Calculated properties

| crystal | space group | system | experiment | method | result |
|---|---|---|---|---|---|
| MgI2 | P42/mnm | - | MgI2 (P-3m1): density = 4.43 g/cm³ (observed density), cohesive energy = 2.52 eV per atom (heats of formation) | r²SCAN | ρ_calc 4.35 g/cm³; decomposition energy ΔE_d (compound minus competing phases) 73 meV per atom; cohesive energy of the solid 2.56 eV per atom |
| molybdenum sesquioxide | R-3c, No. 167 | - | - | HSE06 | cell volume per atom 11 Å³/atom |
| Li2FeF4 | I4/mmm, No. 139 | - | - | r2SCAN+U | largest local moment 3.45 μB; magnetization 0.00 T; ferromagnetic stabilization energy relative to the lowest competing magnetic order -33 meV per magnetic atom |
| ZrN | P63/mmc | - | ZrN (Fm-3m): bulk modulus = 248 GPa | PBEsol | bulk modulus 265 GPa |
| BiScTe2 | R-3m, No. 166 | - | - | r²SCAN | ρ_calc 6.98 g/cm³; decomposition energy ΔE_d (compound minus competing phases) 344 meV per atom; cohesive energy of the solid 3.33 eV per atom; DOS at the Fermi level 0.65 per eV per atom |
| ZrAsTe | P4/nmm, No. 129 | - | - | r2SCAN+D4 | total magnetic moment per atom 0.0 μB/atom |
| Mg2HgSe3 | P3m1, No. 156 | - | - | r²SCAN | cell volume per atom 27 Å³/atom |
| NdNi2Si2 | I4/mmm | - | - | PBEsol | modulus of rigidity (G) 74 GPa; modulus of elasticity in tension 189 GPa |
| BaZnSiS4 | Ama2, No. 40 | - | - | r2SCAN+rVV10 | bulk modulus 42 GPa |
| Cu2Ta4O11 | C2/c | - | - | r²SCAN | modulus of rigidity (G) 44 GPa; modulus of elasticity in tension 124 GPa |
| HfSn6S8 | Fm-3m, No. 225 | - | - | HSE06 | calculated energy gap 0.6 eV |
| ordered Sn0.5Ge0.5Te | R3m, No. 160 | temperature: 600, bands: hse06, carriers: holes, doping: 19 | - | perturbation theory (r2SCAN) | high-frequency dielectric constant ε_∞ used in the AMSET calculation 32.2 |
| Mg2HfTiN4 | R-3m, No. 166 | - | - | PBEsol | calculated energy gap 0.6 eV |
| WRe8C | Pmn21 | - | - | r2SCAN, Reuss's bound at 300 K | bulk modulus (Reuss bound) at 300 K calculated with r²SCAN 374.5 GPa |
| SrLaCeN3 | P3m1 | - | - | HSE06 | calculated E_g^dir 2.04 eV |
| Ga2Al2SnO8 | C2/m, No. 12 | - | - | HSE06 | calculated E_g^dir 4.72 eV |